First-principles data

Crystal & Symmetry & Case & Theory & Result & measured \\
\hline
half-Heusler LiMgP & - & - & PET-OMAD-S (machine-learned potential) & heat of formation -0.77 eV atom⁻¹ & - \\
α-Ti & P63/mmc & at 3 GPa & DFT-r2SCAN & volume 16.9 Å3/atom & Ti (P63/mmc) at ambient pressure: volume = 17.66 Å³/atom (diffraction) \\
TiP-type ZrAs & - & 16 GPa & DFT-PBE & electronic DOS in a window of about ±0.2 eV centered on the Fermi energy 0.271 states/eV per atom & - \\
InBP2 & R3m & - & PET-OMAD-S (machine-learned potential) & heat of formation 0.12 eV atom⁻¹ & - \\